DFT results

## SrPbCrNbO6 (F-43m)
PBE0 results
calculated VBM–CBM gap: 3.97 eV

## TaMoCo2 (Cmmm), +1.2% shear strain between [001] and [100]
PET-OMat-S (machine-learned potential) results
frequency of the lowest Γ-point optical mode (negative values denote imaginary frequencies): 64.06 cm^-1

## GeSi2N4 (R3m), +2.4% uniaxial deformation along [1-100]
GFN1-xTB (tight binding) results
effective mass of electrons: 0.47 m0

## TaWC2 (Fd-3m)
PBE results
remark: doubtful
DOS within ~0.4 eV of E_F: 0.403 states/eV per atom

## PrBiTe2Cl2 (P4mm), +1% uniaxial strain along [110]
HSE03 results
maximum spin magnetic moment on a single atom: 1.911 Bohr magnetons

## NbZr3O8 (Pmmm)
vdW-DF-cx results
remark: doubtful
DOS within ~0.4 eV of E_F: 0.328 states/eV per atom

## ordered MgSn0.5Si0.5O3 (R3)
r2SCAN results
density: 4.870 g cm⁻³
mean nearest-neighbour distance: 1.878 Å
cell parameter a: 5.029 Å
c lattice constant: 13.61 Å
mean distance between the tin site and the 6 closest atoms: 2.066 Å

## Ge
LDA results
volume per atom: 22.2 A^3/atom
experimental value: volume 22.63 Å³/atom (diffraction)

## CuPt-ordered GaAlAs2 (R3m), +3.6% uniaxial strain along [0001]
PBEsol results
⟨ε_⊥⟩: -0.675 %

## ordered Sc0.8In0.2N (R-3m)
MACE-MPA-0 (machine-learned potential) results
bulk modulus B: 183 GPa

## ordered W0.5Mo0.5N (Cc), -1% isotropic strain within the (001) plane
PBE results
volume per atom: 10.1 A^3/atom

## Co3Pd (P-6m2)
EAM (force field) results
remark: without LO-TO splitting
highest phonon wavenumber at q = 0 (without LO–TO splitting): 301 cm^-1

## MoCo9 (P-6m2)
r2SCAN results
volume per atom: 11.3 A^3/atom

## LaBiAl2O6 (Imm2)
PBEsol results
remark: doubtful
m_h* (harmonic average over directions): 1.484 m0

## alpha-Tl
PBE results
cell parameter a: 3.613 Å
c lattice constant: 5.501 Å
density: 10.92 g cm⁻³
mean nearest-neighbour distance: 3.452 Å
experimental value: a = 3.45, c = 5.514 Å (hcp, form stable below 230 C), density 11.8 g/cm³ (hexagonal, single crystal, 300 K)

## HfGeSi2O8 (Imm2), 10 GPa
HSE06@PBE results
calculated VBM–CBM gap: 4.94 eV

## Ti3NbSi4 (Pmmm)
PBE results
volume per atom: 15.1 A^3/atom

## ordered CuIn0.75Ga0.25O2 (C2/m)
PBEsol results
density: 6.358 g cm⁻³
mean nearest-neighbour distance: 1.902 Å
cell parameter a: 11.65 Å
lattice constant b: 3.222 Å
c lattice constant: 11.21 Å
angle between the a and c axes of the conventional cell: 98.86 degrees

## Fe3CoPd4Ni4 (Pmm2)
r2SCAN results
calculated VBM–CBM gap: 0.00 eV

## AsNbS4 (I-4)
r²SCAN+D3(BJ) results
effective mass of electrons: 0.73 m0

## ScTiCu2 (P4/mmm), -3.6% (001) biaxial strain, out-of-plane dimension fixed
r2SCAN results
DOS within ~0.2 eV of E_F: 0.773 states/eV per atom
Fermi velocity averaged over the Fermi surface: 3.107 10⁵ m/s
spin polarisation near the Fermi level: 24.16 %
maximum spin magnetic moment on a single atom: 0.477 Bohr magnetons

## CrTaN2 (Cm)
HSE03 results
remark: not the ground state
calculated VBM–CBM gap: 0.00 eV

## LiFeF3 (Cmc21)
LDA results
maximum first-shell bond length around fluorine: 2.062 Å

## ZrTiO4 (Pmn21), +2.25% shear strain between [100] and [010]
r2SCAN results
E_strain: 0.590 meV atom⁻¹
shearing stress: 0.443 GPa